Simulation summary

| Formula | Space group | Case | lab value | Theory | Volume per atom [A^3/atom] |
|---|---|---|---|---|---|
| Cu | Fm-3m | - | volume 11.81 Å³/atom (diffraction) | DFT (PBEsol) | 11.5 |
| Pb5SnS3Te3 | P3m1, #156 | +2.4% axial strain in the [0001] direction | - | DFT (PBEsol) | 29.0 |
| Ta2Te9 | C2/c, #15 | - | - | rev-vdW-DF2 | 31.8 |
| IrAl2 | Fm-3m, #225 | -1% axial strain in the [111] direction | - | CHGNet 0.3.0 (machine-learned potential) | 17.2 |
| Fe2Co3Pt | P-3m1, #164 | +1.2% axial strain in the [0001] direction | - | DFT (PBEsol) | 11.7 |
| Zn2GeTiP4 | I-4 | - | - | DFT (PBEsol) | 20.2 |
| Ca2Sn4Se3S3 | P2/m, #10 | - | - | SevenNet-l3i5 (machine-learned potential) | 26.3 |
| Ti3Rh2Cu2Al | Pmm2 | +0.8% biaxial strain in the (001) plane | - | MACE-MPA-0 (machine-learned potential) | 14.7 |
| In4Ga2AlP7 | R3m | +0.5% uniaxial strain along [1-100] | - | GFN1-xTB (tight binding) | 24.3 |
| PbAg2SnS4 | I222, #23 | starting from the I222 structure, form 1 | - | r2SCAN meta-GGA | 24.0 |
| KHBr2 | R-3m, #166 | - | - | r2SCAN+D3(BJ) | 35.0 |
| Ag4WO5 | I4/m, #87 | -2% (001) biaxial strain | - | GAM | 15.0 |
| SrTe3 | P-421m, #113 | external pressure of 0.5 GPa | - | r2SCAN meta-GGA | 33.1 |
| PbZnSeTe | Cc, #9 | - | - | PET-OMAD-S (machine-learned potential) | 28.2 |
| lithium aluminum selenide | I-42d, #122 | - | - | DFT (PBEsol) | 22.9 |
| ZrIr3Ge2Si2 | Pm, #6 | - | - | DFT (PBEsol) | 16.3 |
| Mg2Ge2P3As | Amm2, #38 | P1 configuration, 50% heteroatomic pairs | - | r2SCAN meta-GGA | 23.1 |
| ScSbS2 | C2/c, #15 | - | - | DFT (PBEsol) | 23.0 |
| CaIn2I4 | C2/m | - | - | DFT (PBEsol) | 38.6 |
| B6PN3Sb2 | P3m1, #156 | - | - | PET-OMat-S (machine-learned potential) | 10.8 |
| LaNiCoSn2 | P4/nmm, #129 | - | - | DFT (PBEsol) | 19.7 |
| C5H6N2O5 | P-1, #2 | -1.2% (001) biaxial strain | unstrained C5H6N2O5 (P-1): volume 9.51 Å³/atom (298 K, diffraction) | rVV10 | 9.0 |
| TaZr2C | Cmmm | - | - | r2SCAN meta-GGA | 17.7 |
| CuF3 | C2/m | - | - | rev-vdW-DF2 | 12.4 |
| antifluorite beryllium carbide | - | - | volume 6.77 Å³/atom (diffraction) | WC | 6.8 |
| Na4ZnBi2 | R-3m, #166 | - | - | SOGGA | 32.9 |
| CdBe2HgSe4 | I-42m, #121 | - | - | HSE06 hybrid DFT | 22.5 |
| AgPtAu6 | I4/mmm, #139 | - | - | PET-OMat-S (machine-learned potential) | 17.6 |
| Ti3Cr2C2N3 | I4mm, #107 | external pressure of 4 GPa | - | PET-OMat-S (machine-learned potential) | 9.3 |
| Ru2In3Pb | Pmmm, #47 | - | - | r2SCAN meta-GGA | 21.6 |
| SnGeO3 | Cmcm, #63 | - | - | HSE06 hybrid DFT | 13.2 |
| Sn2Si6C7Ge | R3m, #160 | - | - | r2SCAN meta-GGA | 12.8 |